| crystal | space group | system | method | remark | highest optical phonon frequency at Γ [cm^-1] | lab value |
|---|---|---|---|---|---|---|
| α′-Ag3In | Pm-3m | +1.8% shear strain between [110] and [001] | PET-MAD-S 1.6 (machine-learned potential) | without LO-TO splitting | 146 | - |
| Ta2Se | P4/nmm | -0.8% uniaxial strain along [110] | r²SCAN+D3(BJ) | without LO-TO splitting | 218 | - |
| tetragonal In2GaAlAs4 | P-4m2, #115 | - | DFT-LDA | without LO-TO splitting | 360 | - |
| orthorhombic In2AlBAs4 | Amm2, #38 | at 4 GPa | DFT (PBEsol) | without LO-TO splitting | 562 | - |
| chalcopyrite CdSiAs2 | - | - | HISS | without LO-TO splitting | 411 | - |
| rhombohedral Sc2SiGeSe6 | R3, #146 | -1.5% biaxial strain in the (0001) plane | HSE06+D3(BJ) | without LO-TO splitting | 483 | - |
| TaWSe3Te | P3m1 | +3% biaxial strain in the (0001) plane | rev-vdW-DF2 | without LO-TO splitting | 269 | - |
| hexagonal YRh | P63/mmc, #194 | - | HSE06 hybrid DFT | without LO-TO splitting | 193 | - |
| ReCrB2 | Amm2 | - | HSE06 hybrid DFT | without LO-TO splitting | 784 | - |
| inverse Heusler Fe2CoSi | F-43m, #216 | - | DFT (PBEsol) | without LO-TO splitting | 341 | - |
| hexagonal BaPtZn | P63/mmc, #194 | +2% uniaxial strain along [11-20] | r2SCAN meta-GGA | without LO-TO splitting | 169 | - |
| CsRbH2S2 | Pm | -0.75% biaxial strain in the (100) plane | HSE06 hybrid DFT | doubtful: the differences between the cells may be largely numerical noise or rounding; without LO-TO splitting | 2686 | - |
| tetragonal Fe4Co5 | I4/mmm, #139 | on the lattice of Fe4Pd5 | MACE-MPA-0 (machine-learned potential) | without LO-TO splitting | 146 | - |
| rhombohedral Mg7S2Se3Te2 | R3m, #160 | - | r2SCAN meta-GGA | without LO-TO splitting | 390 | - |
| monoclinic Nb5Ga | P2/m, #10 | -1.5% uniaxial strain along [100] | DFT (PBEsol) | doubtful: it relaxed to a cell whose proportions differ from the given one's by over 8%; without LO-TO splitting | 246 | - |
| scheelite-type LuVO4 | I41/a, #88 | -2.4% biaxial strain in the (110) plane | r2SCAN meta-GGA | without LO-TO splitting | 867 | unstrained LuVO4 (I41/a): highest zone-centre phonon = 830 cm⁻¹ (Raman) |
| kotulskite (PdTe) | P63/mmc, #194 | +1% biaxial strain in the (0001) plane | PET-OMat-S (machine-learned potential) | without LO-TO splitting | 178 | - |
| ScFeO3 | Amm2 | - | r2SCAN meta-GGA | not the ground state; without LO-TO splitting | 691 | - |
| triclinic Pb2HfZrO6 | P1, #1 | at 1.5 GPa | r2SCAN meta-GGA | without LO-TO splitting | 791 | - |
| rhombohedral CaLaSe2 | R-3m, #166 | - | SevenNet-l3i5 (machine-learned potential) | without LO-TO splitting | 182 | - |
| trigonal Zn2GaAl2 | P-3m1, #164 | - | DFT (PBEsol) | without LO-TO splitting | 245 | - |
| tetragonal Ba2MgO2I2 | I4/mmm, #139 | - | DFT (PBEsol) | without LO-TO splitting | 387 | - |
| trigonal TiNb2WN4 | P3m1, #156 | - | DFT (PBEsol) | without LO-TO splitting | 627 | - |
| orthorhombic Mg3ZnO4 | Imm2, #44 | - | DFT (PBEsol) | without LO-TO splitting | 552 | - |
| monoclinic MgCuGaSe3 | Cm, #8 | - | DFT (PBEsol) | without LO-TO splitting | 296 | - |
| TiAl3-type Pd3In | I4/mmm, #139 | +1.5% uniaxial strain along [110] | HSE06 hybrid DFT | without LO-TO splitting | 199 | - |
| tetragonal Nb3W2V | P4/mmm, #123 | - | SevenNet-0 (machine-learned potential) | without LO-TO splitting | 208 | - |
| zinc-blende AlN | - | +3.6% shear strain between [001] and [110] | MEAM (force field) | without LO-TO splitting | 806 | AlN (F-43m): highest zone-centre phonon = 646 cm⁻¹ (film, infrared spectroscopic ellipsometry) |
| cubic RhAsSe | P213, #198 | - | r2SCAN meta-GGA | without LO-TO splitting | 274 | - |
| orthorhombic ZrSi2CGe2 | Imm2, #44 | +3% biaxial strain in the (100) plane | PET-OMat-S (machine-learned potential) | without LO-TO splitting | 739 | - |
| Tl2ZnF4 | I4/mmm | - | PET-MAD-S 1.6 (machine-learned potential) | without LO-TO splitting | 383 | - |
| tetragonal Y2CoPtB | P4/mmm, #123 | +3% biaxial strain in the (110) plane, other dimensions held | MACE-MPA-0 (machine-learned potential) | without LO-TO splitting | 601 | - |